Simulation summary

strontium carbonate (R3m, #160); HSE06 hybrid DFT; unit-cell parameter a: 5.138 angstrom; lattice parameter c: 8.617 angstrom; mass density: 3.732 g/cm³; mean NN distance: 1.538 angstrom; shortest distance between strontium and a neighbouring atom: 2.555 angstrom; vs observed: SrCO3 (strontianite, Pnma): density 3.736 g/cm³ (298 K)
hexagonal cadmium telluride, uniaxially strained by -1% along [0001]; HSE06 hybrid DFT; unit-cell parameter a: 4.650 angstrom; lattice parameter c: 7.522 angstrom; mass density: 5.659 g/cm³; mean NN distance: 2.837 angstrom; minimum distance from Te to its nearest neighbors: 2.837 angstrom; maximum first-shell bond length around tellurium: 2.839 angstrom; vs observed: unstrained CdTe (wurtzite, P63mc): a = 4.58, c = 7.5 Å, density 5.9 g/cm³ (300 K)
CrSnO2 (P63/mmc); r2SCAN meta-GGA; unit-cell parameter a: 3.058 angstrom; lattice parameter c: 13.09 angstrom; mass density: 6.348 g/cm³; mean NN distance: 2.088 angstrom; minimum distance from Cr to its nearest neighbors: 2.019 angstrom; maximum first-shell bond length around chromium: 2.019 angstrom
LiSi2P3 (Imm2); HSE06 hybrid DFT; unit-cell parameter a: 3.661 angstrom; b-axis length: 11.24 angstrom; lattice parameter c: 5.502 angstrom; mass density: 2.288 g/cm³; mean NN distance: 2.247 angstrom; minimum distance from P to its nearest neighbors: 2.189 angstrom
TaPt2S2Se4 (P3m1); r2SCAN+rVV10; unit-cell parameter a: 3.589 angstrom; lattice parameter c: 17.24 angstrom; mass density: 8.210 g/cm³; mean NN distance: 2.487 angstrom
TiTa2W5 (I4/mmm, #139); r2SCAN meta-GGA; unit-cell parameter a: 6.382 angstrom; lattice parameter c: 6.398 angstrom; mass density: 16.94 g/cm³; mean NN distance: 2.766 angstrom
Sr2CaAl (P4/mmm, #123); r2SCAN meta-GGA; unit-cell parameter a: 3.990 angstrom; lattice parameter c: 10.04 angstrom; mass density: 2.519 g/cm³; mean NN distance: 3.553 angstrom
HfS3 (P21/m), +1% uniaxial strain along [100]; HSE06+D3; unit-cell parameter a: 5.130 angstrom; b-axis length: 3.573 angstrom; lattice parameter c: 9.111 angstrom; mass density: 5.501 g/cm³; mean NN distance: 2.311 angstrom; minimum distance from S to its nearest neighbors: 2.056 angstrom; vs observed: HfS3 (monoclinic ZrSe3-type, P21/m): a = 5.114, b = 3.608, c = 8.974 Å (powder XRD, on the paper's own axes); unstrained HfS3 (P21/m): density 5.7 g/cm³
ZrTiTa2Si2 (P4mm, #99); r2SCAN meta-GGA; unit-cell parameter a: 3.786 angstrom; lattice parameter c: 7.275 angstrom; mass density: 8.872 g/cm³; mean NN distance: 2.699 angstrom
CuAu-ordered GaAlN2 (P-4m2); r2SCAN meta-GGA; unit-cell parameter a: 3.140 angstrom; lattice parameter c: 4.425 angstrom; mass density: 4.745 g/cm³; mean NN distance: 1.906 angstrom; minimum distance from N to its nearest neighbors: 1.891 angstrom; maximum first-shell bond length around nitrogen: 1.951 angstrom
TeSe2 (C2, #5), uniaxially strained by -1% along [010]; HSE06+D3; unit-cell parameter a: 8.051 angstrom; b-axis length: 4.333 angstrom; lattice parameter c: 5.215 angstrom; mass density: 5.215 g/cm³; mean NN distance: 2.442 angstrom; minimum distance from Se to its nearest neighbors: 2.380 angstrom
MnP-type iridium monosilicide; DFT (PBEsol); unit-cell parameter a: 5.535 angstrom; b-axis length: 3.221 angstrom; lattice parameter c: 6.276 angstrom; mass density: 13.08 g/cm³; mean NN distance: 2.409 angstrom; vs observed: a = 5.546 Å (powder, on the paper's own axes), density 13.1 g/cm³
Sr2FeO2F2 (I4/mmm), -2.4% uniaxial strain along [110]; r2SCAN meta-GGA; unit-cell parameter a: 3.960 angstrom; mass density: 4.920 g/cm³; mean NN distance: 2.260 angstrom; minimum distance from F to its nearest neighbors: 2.470 angstrom; ⟨ε⊥⟩: 0.557 %
Cu3AsS4 (P-43m, #215); r2SCAN meta-GGA; unit-cell parameter a: 5.259 angstrom; mass density: 4.497 g/cm³; mean NN distance: 2.274 angstrom; minimum distance from S to its nearest neighbors: 2.270 angstrom; maximum first-shell bond length around sulfur: 2.298 angstrom; vs observed: Cu3AsS4 (enargite, Pmn21): density 4.4 g/cm³ (X-ray cell)
In2Ga2N3Sb (Pm, #6); r2SCAN meta-GGA; unit-cell parameter a: 5.951 angstrom; b-axis length: 3.563 angstrom; lattice parameter c: 6.434 angstrom; mass density: 6.488 g/cm³; mean NN distance: 2.085 angstrom; conventional unit-cell parameter β: 90.84 deg
NbRuNiAl (I-4m2, #119); r2SCAN meta-GGA; unit-cell parameter a: 4.020 angstrom; lattice parameter c: 6.928 angstrom; mass density: 8.294 g/cm³; mean NN distance: 2.653 angstrom; minimum distance from Ni to its nearest neighbors: 2.653 angstrom; maximum first-shell bond length around nickel: 2.843 angstrom
ZnGePAs (R3m, #160); r2SCAN meta-GGA; unit-cell parameter a: 3.927 angstrom; lattice parameter c: 19.22 angstrom; mass density: 4.734 g/cm³; mean NN distance: 2.342 angstrom
VIr3 (Pm-3m); r2SCAN meta-GGA; unit-cell parameter a: 3.809 angstrom; mass density: 18.85 g/cm³; mean NN distance: 2.694 angstrom; vs observed: a = 3.81 Å (diffraction)
M'-YTaO4 (P2/c), +2% biaxial strain in the (100) plane; r2SCAN meta-GGA; unit-cell parameter a: 5.049 angstrom; b-axis length: 5.569 angstrom; lattice parameter c: 5.411 angstrom; mass density: 7.336 g/cm³; mean NN distance: 1.980 angstrom; minimum distance from Y to its nearest neighbors: 2.290 angstrom; vs observed: YTaO4 (M' monoclinic, P2/c): a = 5.295, b = 5.46, c = 5.108 Å (300 K, P2/a setting, powder XRD, on the paper's own axes), density 7.55 g/cm³ (lightly doped phosphor)
Sn2PbSi (P3m1); r2SCAN meta-GGA; unit-cell parameter a: 4.490 angstrom; lattice parameter c: 14.91 angstrom; mass density: 6.030 g/cm³; mean NN distance: 2.685 angstrom; minimum distance from Pb to its nearest neighbors: 2.737 angstrom; maximum first-shell bond length around lead: 2.910 angstrom
CsRbKSb (F-43m, #216); DFT (PBEsol); unit-cell parameter a: 8.645 angstrom; mass density: 3.899 g/cm³; mean NN distance: 3.743 angstrom
InAlSb2 (P-4m2, #115), at p = 3 GPa; r2SCAN meta-GGA; unit-cell parameter a: 4.423 angstrom; lattice parameter c: 6.245 angstrom; mass density: 5.238 g/cm³; mean NN distance: 2.677 angstrom; minimum distance from Sb to its nearest neighbors: 2.646 angstrom; maximum first-shell bond length around antimony: 2.770 angstrom
BaScS2F (P4/mmm); r2SCAN meta-GGA; unit-cell parameter a: 5.106 angstrom; lattice parameter c: 4.154 angstrom; mass density: 4.070 g/cm³; mean NN distance: 2.510 angstrom
CdZnSi2SbP3 (P1, #1), at p = 8 GPa; HSE06 hybrid DFT; unit-cell parameter a: 5.505 angstrom; b-axis length: 5.594 angstrom; lattice parameter c: 6.490 angstrom; mass density: 4.600 g/cm³; mean NN distance: 2.285 angstrom; minimum distance from Si to its nearest neighbors: 2.204 angstrom
Zn2InAl2 (I4/mmm); r2SCAN meta-GGA; unit-cell parameter a: 3.982 angstrom; lattice parameter c: 11.55 angstrom; mass density: 5.432 g/cm³; mean NN distance: 2.623 angstrom
CaMg2Ag2 (I4/mmm, #139); r2SCAN meta-GGA; unit-cell parameter a: 4.303 angstrom; lattice parameter c: 12.56 angstrom; mass density: 4.347 g/cm³; mean NN distance: 2.868 angstrom; minimum distance from Ag to its nearest neighbors: 2.708 angstrom; maximum first-shell bond length around silver: 2.797 angstrom
InCu2Bi (Pmmn); r2SCAN meta-GGA; unit-cell parameter a: 4.312 angstrom; b-axis length: 5.092 angstrom; lattice parameter c: 7.221 angstrom; mass density: 9.446 g/cm³; mean NN distance: 2.614 angstrom
wolframite nickel tungstate, +1.5% (100) biaxial strain; HSE06 hybrid DFT (remark: not the ground state); unit-cell parameter a: 4.550 angstrom; b-axis length: 5.757 angstrom; lattice parameter c: 4.976 angstrom; mass density: 7.811 g/cm³; mean NN distance: 1.873 angstrom; minimum distance from W to its nearest neighbors: 1.790 angstrom; vs observed: NiWO4 (monoclinic wolframite, P2/c): a = 4.599, c = 4.907 Å (diffraction, on the paper's own axes)
BaMgSi (Pnma, #62); r2SCAN meta-GGA; unit-cell parameter a: 8.225 angstrom; b-axis length: 4.784 angstrom; lattice parameter c: 8.473 angstrom; mass density: 3.780 g/cm³; mean NN distance: 3.014 angstrom; vs observed: BaMgSi (anti-PbFCl type, P4/nmm): density 3.81 g/cm³ (directly measured density)
WTiC2 (P31m, #157); r2SCAN meta-GGA; unit-cell parameter a: 5.195 angstrom; lattice parameter c: 5.777 angstrom; mass density: 9.435 g/cm³; mean NN distance: 2.084 angstrom
Na2Li2SrP2 (R-3m, #166); DFT (PBEsol); unit-cell parameter a: 4.422 angstrom; lattice parameter c: 25.33 angstrom; mass density: 2.432 g/cm³; mean NN distance: 2.751 angstrom
La2Pd2O5 (P4_2/m, #84); r2SCAN meta-GGA; unit-cell parameter a: 6.710 angstrom; lattice parameter c: 5.625 angstrom; mass density: 7.482 g/cm³; mean NN distance: 2.145 angstrom; La–neighbour distance averaged over the 8 closest atoms: 2.554 angstrom; vs observed: a = 6.703, c = 5.63 Å (diffraction), density 7.555 g/cm³ (powder, X-ray)